Formula; Space group; Case; Method; Remark; Volume [Å³ per atom]; expt.
Hf3N5Zr2; C2/m; +1.5% biaxial strain in the (001) plane; SevenNet-l3i5 (machine-learned potential); -; 12.1; -
Co3Ge2SiTi3; P-6; -1.5% biaxial strain in the (10-10) plane; GGA-PBE; -; 13.3; -
FeLaO2S; P4/mmm; -; PET-OMat-S (machine-learned potential); -; 15.3; -
N2WZr; P-6m2; +3% uniaxial strain along [0001]; GGA-PBE; -; 11.2; -
CdMn5Se; P4/mmm; -; PET-OMat-S (machine-learned potential); -; 16.1; -
fcc Ca; Fm-3m; -; GGA-PBE; -; 42.2; volume = 43.63 Å³/atom (299 K, diffraction)
Ag; R-3m; -; AM05; -; 16.7; Ag (Fm-3m): volume = 17.06 Å³/atom (diffraction)
delta-NNb; -; -; GGA-PBE; -; 11.0; volume = 10.52 Å³/atom (diffraction)
La2FeGaO6; R-3; -; CHGNet 0.3.0 (machine-learned potential); not the ground state; 12.3; -
R8 Ge; -; -; PET-OMat-S (machine-learned potential); -; 21.7; Ge (Fd-3m): volume = 22.63 Å³/atom (diffraction)
Ga2Al2N2AsP; P2; +1.5% biaxial strain in the (001) plane; r2SCAN meta-GGA; -; 15.8; -
Ge2O8SiZr; P-1; -; MACE-MPA-0 (machine-learned potential); -; 10.1; -
Li3NbS4; P-43m; -; PET-OMat-S (machine-learned potential); -; 28.2; -
AgCoCuSn; Pmm2; -; r2SCAN meta-GGA; -; 14.9; -
Ge7Si3; R3m; +4.5% uniaxial strain along [0001]; PET-OMat-S (machine-learned potential); -; 23.5; -
Pb6Se5Te; P3m1; -; r2SCAN meta-GGA; -; 37.1; -
Cd2Mg2SeTe3; Amm2; +1% uniaxial strain along [001]; GGA-PBE; -; 33.6; -
GeSiTi2; Pmma; +4.5% biaxial strain in the (100) plane; PW91; -; 18.5; -
Cd3Hg3S5Se; P3m1; -3% biaxial strain in the (0001) plane; PET-OMAD-S (machine-learned potential); -; 24.8; -
AgAlGa; R-3m; -; PET-OMat-S (machine-learned potential); -; 19.5; -
MgO4Zn3; R3m; -3% uniaxial strain along [1-100]; rigid-ion Morse (force field); -; 11.7; -
ReSTe; R3m; -; r2SCAN+D3(BJ); -; 20.6; ReSTe (F-43m): volume = 21.19 Å³/atom (diffraction)
Mn12Re12W5; R3m; -; GGA-PBE; -; 13.9; -
Ca3CrGaO6; R-3c; -; PBE+U; -; 12.1; -